First-principles data

[MACE-MPA-0 (machine-learned potential)] CaGeO2S [P4mm]: formation energy = -1.9 eV/atom
[r²SCAN+rVV10] tetragonal zirconium tin germanide (Zr8Sn3Ge) [P422]: formation energy = -0.6 eV/atom
[LDA] bronze-phase titanium(IV) oxide: formation energy = -3.4 eV/atom [experiment: TiO2 (phase not stated): formation enthalpy = -944.7 kJ/mol, or -3.264 eV/atom (298 K)]
[HSE] Sr3PtO4 [I4/mmm] (remark: doubtful: two programs disagree under PBEsol): formation energy = -2.2 eV/atom
[AM05] tetragonal calcium zinc tin nitride (Ca2ZnSnN) [P4/mmm] (remark: doubtful: it includes the strain energy of another functional's geometry): formation energy = -0.5 eV/atom
[r²SCAN] trigonal rubidium tin hydride (Rb2SnH6) [P-3m1]: formation energy = -0.1 eV/atom
[MS2] orthorhombic lutetium orthotantalate [Cmc2_1] (remark: doubtful: it includes the strain energy of another functional's geometry): formation energy = -3.3 eV/atom
[PET-OMat-S (machine-learned potential)] CuAsS [P-3m1]: formation energy = -0.1 eV/atom [experiment: CuAsS (Pnma): formation enthalpy = -64.11 kJ/mol (298 K, EMF with Cu+ solid electrolyte)]
[HSE] rhombohedral lithium indate [R-3m]: formation energy = -1.8 eV/atom
[r²SCAN] tetragonal Li5OP [P4/mmm]: formation energy = -1.1 eV/atom
[TM] CoPS [Pmn21]: formation energy = -0.6 eV/atom
[MACE-MPA-0 (machine-learned potential)] tetragonal intermetallic MgYSn2 [P4/mmm]: formation energy = -0.5 eV/atom
[SCAN+rVV10] LaCrO3 [R-3c] (remark: not the ground state): formation energy = -3.3 eV/atom [experiment: LaCrO3 (Pnma): formation enthalpy = -1536 kJ/mol (298.15 K, from solid-state cell emf measured at 875-1175 K)]
[r²SCAN+rVV10] Hf3Ru2Cu [P4/mmm] (remark: doubtful: it includes the strain energy of another functional's geometry): formation energy = -0.6 eV/atom
[r²SCAN] Cd5Hg2S6Se [Imm2]: formation energy = -0.6 eV/atom
[PBEsol+SOC] orthorhombic intermetallic NbIrCuPt [Pmmm] (remark: doubtful: it includes the strain energy of another functional's geometry): formation energy = -0.3 eV/atom